Within OFR2, MnRe₂O₈ (P3̄m1) (+1.5% biaxial strain in the (0001) plane, other dimensions held) (remark: not the ground state) is found to have a magnetic moment per atom of 0.45 μB per atom.
Ca3In2O6 (I4/mmm) was studied in HSE06 hybrid DFT, where its theoretical minimum direct band gap equals 3.370 eV and its median of the optical transition energies equals 8.894 eV.
Within DFT-LDA, BaCo₂Ge₂ (I4/mmm) is found to have a mean density of states in a window of roughly ±0.2 eV centred on E_F of 0.411 states/eV per atom.
Within rev-vdW-DF2, trigonal silver fulminate (AgNCO) (R3̄) is found to have a formation enthalpy of 0.31 eV atom⁻¹.
Fe₅Pb (P4/mmm) (spins ferromagnetic) was studied in DFT (PBEsol), where its volume equals 13.4 Å^3/atom.
Sc3FeO6 (Cmc21) (spins ferromagnetic) was studied in r2SCAN meta-GGA, where its formation enthalpy equals -3.27 eV atom⁻¹.
AuCu₂Ag (I4̄m2) was studied in RPA@r2SCAN, where its formation enthalpy equals -0.01 eV atom⁻¹.
Within HSE06 hybrid DFT, Ca₂CuWO₆ (C2/m) is found to have a magnetic moment per atom of 0.10 μB per atom.
LaCO (C2/m) was studied in r2SCAN meta-GGA (remark: doubtful), where its m_h* (harmonic average over directions) equals 2.138 m_e.
FeIr₃ (Pm3̄m) (-0.8% uniaxial strain along [001]) was studied in DFT-LDA, where its mean density of states in a window of roughly ±0.4 eV centred on E_F equals 1.114 states/eV per atom and its largest atomic spin magnetic moment equals 2.115 μB.
Within PET-MAD-S 1.6 (machine-learned potential), SrCa₅Te₆ (C2/m) is found to have a volume of 33.3 Å^3/atom.
Within DFT (PBEsol), sulvanite-type Cu₃NbTe₄ is found to have a mean density of states in a window of roughly ±0.2 eV centred on E_F of 0.234 states/eV per atom.
Mn₂TiS₄ (Cm) (+1.6% biaxial strain in the (001) plane) was studied in DFT (PBEsol), where its volume equals 14.6 Å^3/atom.
Cs₂Ca₂PAs (P2₁/m) was studied in vdW-DF-cx (remark: doubtful: it includes the strain energy of another functional's geometry), where its total energy with respect to the P4mm-ordered phase equals -0.334 meV atom⁻¹.
Zr₂PdMn₃Al₂ (P3m1) (-0.8% biaxial strain in the (10-10) plane) was studied in r2SCAN meta-GGA, where its magnetic moment per atom equals 1.25 μB per atom.
Ag₂NiAu (P4/mmm) (at 6 GPa) was studied in DFT (PBEsol) (remark: doubtful: the average over energy may be far from the value at the Fermi level itself, and can even change the other way), where its mean density of states in a window of roughly ±0.2 eV centred on E_F equals 0.590 states/eV per atom.
Cr₂S₃Se (P3m1) (-0.5% biaxial strain in the (0001) plane) was studied in HSE12, where its theoretical band gap equals 0.89 eV.
TiZr₂Cu (P4mm) was studied in vdW-DF3-opt2, where its volume equals 18.2 Å^3/atom.
CeSF (P4/nmm) was studied in r2SCAN meta-GGA, where its power reflection coefficient at 589 nm equals 19.20 %, its real refractive index (589 nm) equals 2.559, its extinction coefficient κ (λ = 589 nm) equals 0.050, its real refractive index (193 nm) equals 2.793 and its extinction coefficient κ (λ = 193 nm) equals 1.357. In experiments on it, the refractive index is 2.03 (at 589 nm, middle principal value).
Within r2SCAN meta-GGA, V₃Al₂C₂N₃ (R3m) (-2% biaxial strain in the (10-10) plane) is found to have a c lattice constant of 35.23 Å, a ρ of 5.369 g cm⁻³, a mean nearest-neighbour distance of 2.005 Å, a shortest C–neighbor distance in the first coordination shell of 1.997 Å, a longest C bond length in the first coordination shell of 2.068 Å and a strain perpendicular to the (101̄0) plane of 1.129 %.
Within DFT-LDA, Y2IrNi3 (R-3m) is found to have a mean density of states in a window of roughly ±0.2 eV centred on E_F of 0.924 states/eV per atom.
Hf₂Al₂C (R3̄m) was studied in DFT-LDA, where its formation enthalpy equals -0.49 eV atom⁻¹.
Within TPSS, KCaNb₂O₆ (Cmmm) is found to have a mean density of states in a window of roughly ±0.2 eV centred on E_F of 0.177 states/eV per atom.
ZrNiZnSi₂ (I4̄m2) was studied in HSE06 hybrid DFT, where its elastic stiffness constant C33 equals 256.0 GPa, its elastic stiffness constant C44 equals 78.93 GPa, its isotropic Poisson ratio (VRH) equals 0.293, its aggregate compressional wave velocity V_P equals 6.336 km s⁻¹, its shear sound speed (polycrystalline) equals 3.429 km s⁻¹ and its Debye temperature from elastic constants equals 468.9 K.
Ti3Sn (Pm-3m) was studied in WC, where its bulk modulus equals 121 GPa.
Zr₂Mo₂C₃ (R3̄m) was studied in PET-OMat-S (machine-learned potential), where its formation enthalpy equals -0.25 eV atom⁻¹.
L10 AuCu (P4/mmm) was studied in GW (G₀W₀@PBE), where its mean density of states in a window of roughly ±0.2 eV centred on E_F equals 0.293 states/eV per atom and its mean magnitude of the group velocity on the Fermi surface equals 10.44 10⁵ m/s.
CoCu2In3 (P-3m1) was studied in r2SCAN meta-GGA, where its formation enthalpy equals 0.15 eV atom⁻¹.
Sr₂LaRuO₆ (P4/mmm) was studied in DFT (PBEsol), where its magnetic moment per atom equals 0.27 μB per atom.
Within SCAN, LiIrSn2 (Cmcm) is found to have a mean density of states in a window of roughly ±0.2 eV centred on E_F of 0.348 states/eV per atom.
TiCo5Ni4 (P4/mmm) was studied in DFT (PBEsol), where its magnetic moment per atom equals 0.89 μB per atom.
delafossite LaCuO₂ (+1.6% biaxial strain in the (10-10) plane) was studied in HSE06 hybrid DFT, where its volume equals 18.4 Å^3/atom. In the lab, unstrained LaCuO2 (R-3m) shows a volume of 18.10 Å³/atom (diffraction).